First-principles data

r2SCAN gives Co3Ni (Pmma) a formation energy of 0.00 eV/atom.

r2SCAN gives cubic Fe₂Co₆H (Fm3̄m) a formation energy of 0.02 eV/atom.

r2SCAN gives hexagonal LiC₉ (P6/mmm) a formation energy of -0.02 eV/atom.

r²SCAN+rVV10 predicts that cubic PaTe (Pm3̄m) has a formation energy of -0.80 eV/atom.

r2SCAN gives monoclinic Pt₄InSn (Cm) a formation energy of -0.43 eV/atom.

r2SCAN predicts that rhombohedral Ba₃SrPb₂Ti₂O₁₂ (R3̄) has a formation energy of -2.65 eV/atom.

r²SCAN+rVV10 predicts that B1 ThC has a formation energy of -0.43 eV/atom. When it is measured, the formation enthalpy is -123.8 kJ/mol (298 K, standard enthalpy of formation).

r2SCAN predicts that monoclinic YBiHf₂O₈ (P2) has a formation energy of -2.96 eV/atom.

r²SCAN+rVV10 predicts that tetragonal N (P4₂/mnm) has a formation energy of -0.05 eV/atom.

r2SCAN gives tetragonal Ba₂TiO₄ (I4/mmm) a formation energy of -3.28 eV/atom. As measured, Ba2TiO4 (P21/c) has a formation enthalpy of -2243 kJ/mol.

r2SCAN predicts that V2ReCo (Fm-3m) has a formation energy of -0.25 eV/atom.

PBEsol gives Sc3P (Cmcm) a formation energy of -0.86 eV/atom.

r2SCAN predicts that hexagonal PrIr₃Ga₂ (P6/mmm) has a formation energy of -0.72 eV/atom.

r2SCAN gives InAlO2 (R-3m) a formation energy of -2.39 eV/atom.

r²SCAN+rVV10 gives Sc4Bi3Te (Cmmm) a formation energy of -0.98 eV/atom.

r2SCAN gives tetragonal Mn₄Fe₃B₄ (P4̄m2) a formation energy of -0.30 eV/atom.